optB86b-vdW run on PtCo (space group R-3m, no. 166), keeping the RuCo lattice finished: net spin moment = 0.00 Bohr magnetons per atom; vs measured: unstrained PtCo (tetragonal, P4/mmm): saturation moment per atom = 1.18 μB (low temperature)
GFN1-xTB (tight binding) run on Ga6NP5 (space group C222, no. 21), (001) in-plane biaxial strain of +1.2% finished: E(ε) − E(0) = 2.009 meV per atom, mean biaxial stress (tension positive) = 1.268 GPa
GGA-PBEsol run on anti-Ruddlesden–Popper Ca4Bi2O, ε_[001] = +3%, uniaxial finished: mean lateral strain ε_lat = -0.582 %
GGA-PBE run on V3GaSn (space group Pnma, no. 62) finished: atomic volume = 17.0 Å^3/atom
r²SCAN run on Na5LiS6 (space group Amm2), at 2 GPa (remark: without LO-TO splitting) finished: maximum zone-center phonon frequency (no LO-TO splitting) = 483 cm-1
GGA-PBEsol run on FeCoNi2B2 (space group Fmm2), +2.4% uniaxial strain along [010] finished: cell length a = 4.121 Å, b lattice parameter = 7.207 Å, unit-cell parameter c = 6.938 Å, density ρ = 8.180 g/cm³, nearest-neighbor distance averaged over all atoms = 2.106 Å, smallest first-neighbour distance of cobalt = 2.149 Å
r2SCAN+rVV10 run on W3MoSe8 (space group Imm2), -0.5% biaxial strain in the (001) plane finished: directional harmonic mean hole mass ⟨1/mh*⟩⁻¹ = 0.795 m0
r²SCAN run on TaVRu2 (space group P4/mmm, no. 123) finished: cell length a = 2.944 Å, unit-cell parameter c = 6.738 Å, density ρ = 12.35 g/cm³, nearest-neighbor distance averaged over all atoms = 2.615 Å, smallest first-neighbour distance of ruthenium = 2.547 Å, longest Ru–X distance (X = first-shell neighbor) = 2.944 Å
LDA run on Sc2Ge2S5 (space group P-3m1) finished: elastic stiffness constant C13 = 26.00 GPa, elastic stiffness constant C33 = 76.00 GPa, elastic stiffness constant C44 = 19.40 GPa
GGA-PBE run on Mn3AgN (space group P-4m2, no. 115), (001) in-plane biaxial strain of -0.5% finished: atomic volume = 12.4 Å^3/atom; vs measured: unstrained Mn3AgN (Pm-3m): volume = 12.99 Å³/atom (diffraction)
GGA-PBEsol run on Rb2Zr2O5 (space group P4/mmm) finished: arithmetic mean of the Voigt and Reuss shear moduli = 40.38 GPa, Hill-averaged Young's modulus = 105.4 GPa, elastic stiffness constant C11 = 169.3 GPa, elastic stiffness constant C12 = 128.1 GPa, elastic stiffness constant C13 = 46.50 GPa
PBE+rVV10L run on VWS2Se2, 2D form (remark: doubtful: the average over energy may be far from the value at the Fermi level itself, and can even change the other way) finished: density of states within about 0.2 eV of the Fermi energy = 0.470 states/eV per atom
LDA run on Li5AlN2Te (space group P4/mmm, no. 123) finished: atomic volume = 14.4 Å^3/atom
PBE+rVV10L run on PdNi3Ge2Si2 (space group Pm, no. 6), (100) in-plane biaxial strain of +0.8% (remark: doubtful) finished: E(ε) − E(0) = 1.231 meV per atom
GGA-PBE run on CoZrO3 (space group R3c, no. 161) finished: directional harmonic mean hole mass ⟨1/mh*⟩⁻¹ = 4.516 m0, largest local spin magnetic moment μ_spin = 2.404 μB
r²SCAN run on Ti3TaNb4Ru8 (space group P4mm, no. 99), (100) in-plane biaxial strain of +0.5% finished: density of states within about 0.4 eV of the Fermi energy = 0.711 states/eV per atom, mean biaxial stress (tension positive) = 2.218 GPa